Calculated properties

We ran vdW-DF2 on cubanite (CuFe2S3) [Pnma, No. 62] and found that its isotropic shear modulus is 22.6 GPa, its E (polycrystalline average) is 59.7 GPa, its Poisson's ratio of a randomly oriented polycrystal is 0.320, its elastic tensor component C11 is 93.7 GPa, its elastic tensor component C12 is 35.0 GPa and its elastic tensor component C13 is 34.2 GPa. We ran revTPSS on Ba2YCu4O8 [Cmmm] and found that its isotropic shear modulus is 50.7 GPa, its E (polycrystalline average) is 134 GPa, its Poisson's ratio of a randomly oriented polycrystal is 0.321, its elastic tensor component C11 is 281 GPa, its elastic tensor component C12 is 83.2 GPa and its elastic tensor component C13 is 112 GPa. We ran revPBE+D3 on rutile MgF2 [P42/mnm] and found that its isotropic shear modulus is 49.4 GPa, its E (polycrystalline average) is 126 GPa, its Poisson's ratio of a randomly oriented polycrystal is 0.274, its elastic tensor component C11 is 126 GPa, its elastic tensor component C12 is 84.8 GPa and its elastic tensor component C13 is 57.0 GPa. In the lab, MgF2 (P42/mnm) shows a shear modulus of 53.9 GPa, a Young's modulus of 137 GPa, a Poisson's ratio of 0.269, a C11 of 138 GPa (single crystal), a C12 of 87 GPa (tetragonal, single crystal, 298 K) and a C13 of 61.5 GPa (tetragonal, single crystal, 298 K). We ran HSE06+D3 on V2AlC MAX phase [P63/mmc] and found that its isotropic shear modulus is 150 GPa, its E (polycrystalline average) is 366 GPa, its Poisson's ratio of a randomly oriented polycrystal is 0.219, its elastic tensor component C11 is 391 GPa, its elastic tensor component C12 is 116 GPa and its elastic tensor component C13 is 139 GPa. In experiments on V2AlC (P63/mmc), the shear modulus is 116 GPa (polycrystal, ultrasonic speeds of sound), the Young's modulus is 283 GPa (211 MAX phase) and the Poisson's ratio is 0.2 (211 MAX phase). We ran r2SCAN meta-GGA on NdScO3 [Pnma] and found that its isotropic shear modulus is 88.3 GPa, its E (polycrystalline average) is 227 GPa, its Poisson's ratio of a randomly oriented polycrystal is 0.283, its elastic tensor component C11 is 288 GPa, its elastic tensor component C12 is 116 GPa and its elastic tensor component C13 is 130 GPa. When Ti2GeC MAX phase is calculated with revPBE, the isotropic shear modulus is 103 GPa, the E (polycrystalline average) is 250 GPa, the Poisson's ratio of a randomly oriented polycrystal is 0.218, the elastic tensor component C11 is 276 GPa, the elastic tensor component C12 is 72.6 GPa and the elastic tensor component C13 is 89.6 GPa. When c-hafnium(IV) nitride is calculated with BLYP, the isotropic shear modulus is 45.8 GPa, the E (polycrystalline average) is 123 GPa, the Poisson's ratio of a randomly oriented polycrystal is 0.340, the elastic tensor component C11 is 222 GPa, the elastic tensor component C12 is 80.6 GPa and the elastic tensor component C13 is 80.6 GPa. We ran rVV10 on B4C (boron carbide) [Cm, No. 8] and found that its isotropic shear modulus is 203 GPa, its E (polycrystalline average) is 474 GPa and its Poisson's ratio of a randomly oriented polycrystal is 0.165. Measurements on B4C (R-3m) find a shear modulus of 188 GPa (ceramic, hot pressed, 21.7 wt% C), a Young's modulus of 440 GPa (ceramic, density 2.51 g/cm3) and a Poisson's ratio of 0.21 (reinforcement particles). We ran B3LYP on PbF2 [Fm-3m] and found that its isotropic shear modulus is 24.3 GPa, its E (polycrystalline average) is 65.3 GPa, its Poisson's ratio of a randomly oriented polycrystal is 0.341, its elastic tensor component C11 is 106 GPa, its elastic tensor component C12 is 49.3 GPa and its elastic tensor component C13 is 49.3 GPa. Measurements on it find a shear modulus of 22.97 GPa (fluorite, single crystal, 300 K, Hill average of single-crystal constants, ultrasonic pulse), a Young's modulus of 60.6 GPa (β), a Poisson's ratio of 0.334 (fluorite, single crystal, 298 K, Hill average of single-crystal constants, resonance), a C11 of 88.8 GPa (cubic, single crystal, 300 K) and a C12 of 47.2 GPa (cubic, single crystal, 300 K). When Mn3Sn [P63/mmc, No. 194] is calculated with rev-vdW-DF2, the isotropic shear modulus is 54.0 GPa, the E (polycrystalline average) is 141 GPa, the Poisson's ratio of a randomly oriented polycrystal is 0.309, the elastic tensor component C11 is 223 GPa, the elastic tensor component C12 is 90.2 GPa and the elastic tensor component C13 is 60.9 GPa. When it is measured, the C13 is 18.1 GPa (hexagonal kagome, antiferromagnetic, single crystal, 300 K, resonant ultrasound spectroscopy). We ran RPBE on RhSb3 (rhodium triantimonide) [Im-3, No. 204] and found that its isotropic shear modulus is 49.7 GPa, its E (polycrystalline average) is 124 GPa, its Poisson's ratio of a randomly oriented polycrystal is 0.248, its elastic tensor component C11 is 161 GPa, its elastic tensor component C12 is 42.2 GPa and its elastic tensor component C13 is 42.2 GPa. We ran LAK on LaNiO2 [P4/mmm, No. 123] and found that its isotropic shear modulus is 70.2 GPa, its E (polycrystalline average) is 182 GPa, its Poisson's ratio of a randomly oriented polycrystal is 0.295, its elastic tensor component C11 is 298 GPa, its elastic tensor component C12 is 138 GPa and its elastic tensor component C13 is 62.5 GPa. We ran PBE+U on Ca2Fe2O5 [Pnma] and found that its isotropic shear modulus is 53.0 GPa, its E (polycrystalline average) is 139 GPa, its Poisson's ratio of a randomly oriented polycrystal is 0.310, its elastic tensor component C11 is 192 GPa, its elastic tensor component C12 is 85.8 GPa and its elastic tensor component C13 is 85.3 GPa. We ran HSE06+D3 on karrooite (magnesium dititanate) and found that its isotropic shear modulus is 83.3 GPa, its E (polycrystalline average) is 218 GPa, its Poisson's ratio of a randomly oriented polycrystal is 0.309, its elastic tensor component C11 is 358 GPa, its elastic tensor component C12 is 170 GPa and its elastic tensor component C13 is 120 GPa. In the lab, MgTi2O5 (Cmcm) shows a Young's modulus of 250 GPa (298 K). We ran AM05 on gillespite (BaFeSi4O10) and found that its isotropic shear modulus is 27.7 GPa, its E (polycrystalline average) is 74.9 GPa, its Poisson's ratio of a randomly oriented polycrystal is 0.353, its elastic tensor component C11 is 165 GPa, its elastic tensor component C12 is 83.4 GPa and its elastic tensor component C13 is 55.5 GPa. When rock-salt rubidium bromide is calculated with HSEsol, the isotropic shear modulus is 7.20 GPa, the E (polycrystalline average) is 18.5 GPa, the Poisson's ratio of a randomly oriented polycrystal is 0.285, the elastic tensor component C11 is 34.5 GPa, the elastic tensor component C12 is 4.3 GPa and the elastic tensor component C13 is 4.3 GPa. In experiments on it, the shear modulus is 6.5 GPa (polycrystal, 298 K), the Young's modulus is 17 GPa (polycrystal, 298 K), the Poisson's ratio is 0.298 (NaCl structure, polycrystal, 298 K, Voigt-Reuss-Hill average of single-crystal constants, from single-crystal elastic constants), the C11 is 31.5 GPa and the C12 is 5 GPa (295 K). When C16 Zr2Ni [I4/mcm, No. 140] is calculated with rev-vdW-DF2, the isotropic shear modulus is 21.7 GPa, the E (polycrystalline average) is 61.5 GPa, the Poisson's ratio of a randomly oriented polycrystal is 0.419, the elastic tensor component C11 is 170 GPa, the elastic tensor component C12 is 129 GPa and the elastic tensor component C13 is 93.4 GPa. Measurements on it find a C11 of 154.77 GPa (single crystal, 293 K), a C12 of 128.2 GPa (single crystal, 293 K) and a C13 of 85.7 GPa (single crystal, 293 K). Measurements on Zr2Ni (I4/mcm) find a Young's modulus of 76.82 GPa (polycrystal, film, nanoindentation). We ran BLYP on matlockite-type BaClF [P4/nmm] and found that its isotropic shear modulus is 16.6 GPa, its E (polycrystalline average) is 43.5 GPa, its Poisson's ratio of a randomly oriented polycrystal is 0.307, its elastic tensor component C11 is 63.5 GPa, its elastic tensor component C12 is 20.3 GPa and its elastic tensor component C13 is 29.5 GPa. Experimentally, BaClF (P4/nmm) has a C11 of 71.9 GPa (sound velocities), a C12 of 28.2 GPa (sound velocities) and a C13 of 31.9 GPa (sound velocities). We ran HSE06 hybrid DFT on europium iron garnet (Eu3Fe5O12) and found that its isotropic shear modulus is 77.3 GPa, its E (polycrystalline average) is 200 GPa, its Poisson's ratio of a randomly oriented polycrystal is 0.291, its elastic tensor component C11 is 266 GPa, its elastic tensor component C12 is 106 GPa and its elastic tensor component C13 is 106 GPa. In the lab, it shows a shear modulus of 74.5 GPa (garnet, 298 K, Hill average of single-crystal stiffnesses), a Young's modulus of 192.6 GPa (garnet, 298 K, Hill average of single-crystal stiffnesses), a Poisson's ratio of 0.293 (garnet, 298 K, Hill average of single-crystal stiffnesses), a C11 of 251 GPa (garnet) and a C12 of 107 GPa (garnet, single crystal, 300 K). We ran r2SCAN0 on AlB2-type vanadium diboride and found that its isotropic shear modulus is 287 GPa, its E (polycrystalline average) is 666 GPa, its Poisson's ratio of a randomly oriented polycrystal is 0.158, its elastic tensor component C11 is 787 GPa, its elastic tensor component C12 is 138 GPa and its elastic tensor component C13 is 121 GPa. In the lab, it shows a Young's modulus of 510 GPa. We ran vdW-DF2 on tetragonal zircon BVO [I41/amd, No. 141] and found that its isotropic shear modulus is 33.1 GPa, its E (polycrystalline average) is 89.8 GPa, its Poisson's ratio of a randomly oriented polycrystal is 0.355, its elastic tensor component C11 is 176 GPa, its elastic tensor component C12 is 35.2 GPa and its elastic tensor component C13 is 75.9 GPa. When cubic sodium chlorate is calculated with optB88-vdW, the isotropic shear modulus is 16.5 GPa, the E (polycrystalline average) is 42.2 GPa, the Poisson's ratio of a randomly oriented polycrystal is 0.279, the elastic tensor component C11 is 61.4 GPa, the elastic tensor component C12 is 17.1 GPa and the elastic tensor component C13 is 17.1 GPa. Measurements on it find a shear modulus of 13.56 GPa (cubic, 298 K, Hill average of single-crystal constants, resonance), a Poisson's ratio of 0.271 (cubic, 298 K, Hill average of single-crystal constants, ultrasonic pulse), a C11 of 50.9 GPa (cubic, single crystal) and a C12 of 14.2 GPa (cubic, single crystal, 298 K). When face-centered cubic metallic lead is calculated with HSE06+D3, the isotropic shear modulus is 13.0 GPa, the E (polycrystalline average) is 36.1 GPa, the Poisson's ratio of a randomly oriented polycrystal is 0.391, the elastic tensor component C11 is 62.4 GPa, the elastic tensor component C12 is 51.7 GPa and the elastic tensor component C13 is 51.7 GPa. Experiment gives it a shear modulus of 5.59 GPa (cast), a Young's modulus of 16 GPa (thin rod), a Poisson's ratio of 0.44 (fcc, 298 K), a C11 of 46.6 GPa (fcc) and a C12 of 41 GPa (fcc, single crystal). We ran r2SCANh on brownmillerite-type Sr2Co2O5 [Ima2, No. 46] and found that its isotropic shear modulus is 52.6 GPa, its E (polycrystalline average) is 137 GPa, its Poisson's ratio of a randomly oriented polycrystal is 0.299, its elastic tensor component C11 is 167 GPa, its elastic tensor component C12 is 91.6 GPa and its elastic tensor component C13 is 75.6 GPa.